{"compound": "monoclinic CaMgCl4", "space_group": "P2/m", "method": "r2SCAN+rVV10", "magnetization M [μB per atom]": 0.00}
{"compound": "tetragonal Li2Zn3S4", "space_group": "P-4m2", "method": "r²SCAN", "magnetization M [μB per atom]": 0.00}
{"compound": "anti-Ruddlesden-Popper Ba4Bi2O", "method": "PBE", "magnetization M [μB per atom]": 0.00}
{"compound": "tetragonal RaPd2P2", "space_group": "I4/mmm", "method": "r²SCAN", "mass per unit volume [g cm⁻³]": 7.56, "formation energy ΔE_cp relative to the most competing phases [meV per atom]": 37, "cohesive energy E_c [eV per atom]": 4.09, "density of states at the Fermi energy [per eV per atom]": 0.40}
{"compound": "BeGaAlTe4", "space_group": "I-4", "method": "r2SCAN+rVV10", "mass per unit volume [g cm⁻³]": 5.13, "formation energy ΔE_cp relative to the most competing phases [meV per atom]": 0}
{"compound": "Si, doped with 10^20.33 cm⁻³ Ga, grown at 900 °C", "method": "VASP (PBEsol with hybrid band edges)", "log10 of the p-type carrier density in 1/cm³": 20.32, "acceptor level above the valence band maximum [eV]": 0.0431, "log₁₀(compensating charge density/cm⁻³)": 18.34, "chemical-potential supersaturation [eV]": 0.418}
{"compound": "tetragonal ThRu2P2", "space_group": "I4/mmm", "method": "r²SCAN", "magnetization M [μB per atom]": 0.00}
{"compound": "tetragonal BaCu2O2", "space_group": "I41/amd", "method": "r2SCAN+rVV10", "heat of formation [eV per atom]": -1.52}
{"compound": "trigonal CaAl12Si4O27", "space_group": "P-3", "method": "r²SCAN", "theoretical direct gap E_g^dir [eV]": 6.56}
{"compound": "GaP, doped with 10^16.9 cm⁻³ Mg, grown at 720 °C with anion share 0.5 and 10^−1 bar of hydrogen, annealed at 550 °C", "method": "HSE (33% exact exchange) defect and phase energies in mass action", "chemical-potential supersaturation [eV]": -0.149}
{"compound": "orthorhombic Ca3Si4", "space_group": "Imma", "system": "(114) surface plane", "method": "r²SCAN", "E_vac − E_F [eV]": 3.60}
{"compound": "PaIn3", "space_group": "Pm-3m", "system": "(111) surface", "method": "r2SCAN+rVV10", "surface energy [J/m2]": 1.14}
{"compound": "hexagonal DyRhBi", "space_group": "P-62m", "method": "r²SCAN", "mass per unit volume [g cm⁻³]": 11.91, "formation energy ΔE_cp relative to the most competing phases [meV per atom]": -29, "density of states at the Fermi energy [per eV per atom]": 0.50}
{"compound": "La3PtTeI2", "space_group": "R3m", "method": "optB86b-vdW", "mass per unit volume [g cm⁻³]": 6.82, "formation energy ΔE_cp relative to the most competing phases [meV per atom]": 22, "density of states at the Fermi energy [per eV per atom]": 0.83}
{"compound": "spinel CdIn2O4", "space_group": "Fd-3m", "method": "HSE06", "theoretical E_g [eV]": 2.53}
{"compound": "tetragonal ThNi", "space_group": "I41/amd", "method": "PBE", "mass per unit volume [g cm⁻³]": 11.18, "formation energy ΔE_cp relative to the most competing phases [meV per atom]": 30, "cohesive energy E_c [eV per atom]": 5.94, "density of states at the Fermi energy [per eV per atom]": 0.98}
{"compound": "zinc defect in Al10Ga26N36", "method": "VASP (PBE+U)", "classical barrier for hole capture [eV]": 0.0653, "luminescence photon energy [eV]": 2.79}
{"compound": "Cd knocked out of GaSb at −2.5% strain", "method": "PBEsol Born-Oppenheimer dynamics", "threshold displacement energy [eV]": 5.83}
{"compound": "orthorhombic K2TeS2", "space_group": "Cmc21", "method": "r2SCAN+rVV10", "magnetization M [μB per atom]": 0.00}
{"compound": "monoclinic KCuSc2Te4", "space_group": "P2/m", "method": "r2SCAN+rVV10", "theoretical E_g [eV]": 0.55}
{"compound": "MoSeBr", "space_group": "F-43m", "system": "(100) surface", "method": "HSE06, with the vacuum from r2SCAN+rVV10", "ionization energy I from DFT-HSE06 [eV]": 5.47, "HSE06 electron affinity of the most stable surface [eV]": 3.69}
{"compound": "orthorhombic NpSn2", "space_group": "Cmmm", "method": "r²SCAN", "mean atomic volume [Å3/atom]": 26.6}
{"compound": "trigonal CdCl2", "space_group": "P-3m1", "method": "G0W0 with the Bethe-Salpeter equation (from r2SCAN)", "remark": "estimated for the indirect exciton, with the direct one at 5.49 eV", "theoretical G0W0+BSE optical gap [eV]": 5.35, "experimental value": "CdCl2 (R-3m): band gap = 6.4 eV (single crystal, near-normal-incidence reflectance)"}
{"compound": "Ga2In2AsSb3 deformed to −2% strain", "method": "VASP (mBJ)", "radiative coefficient B [10⁻¹⁰ cm³/s]": 0.326, "log₁₀ C_hhe (direct) [cm⁶/s]": -26.03, "height of the lowest X or L conduction-band minimum [eV]": 0.00141}